Computed values

Crystal, Space group, Case, Theory, "Computed direct gap Eg,dir [eV]", expt.
alpha-PbCsI3, -, -, GW (G0W0@PBE), 2.179, -
rock-salt CdS, Fm-3m, -, HSE06+D3(BJ), 3.008, CdS (P63mc): band gap = 2.42 eV
ordered Mg0.5Zn0.5O, "P3m1, #156", "ε_biax = -4.5% in the (0001) plane, all other strains zero", GW (G0W0@PBE), 3.867, "Mg0.5Zn0.5O (alloy, P63mc): band gap = 4.5 eV (film)"
ZrPbO2Se, "P4/mmm, #123", at a pressure of 3 GPa, PBE0, 2.207, -
AlIn2PAs2, "Cm, #8", -0.8% [010] uniaxial strain, DFT (LDA), 0.648, -
NaLaHfSnO6, I-4, +1.6% uniaxial strain along [110], DFT-PBEsol, 3.922, -
NbAlO4, "P-4m2, #115", at a pressure of 5 GPa, PBE0@PBE, 4.965, -
CdZn2Te3, P3m1, -, GW (G0W0@LDA), 1.661, -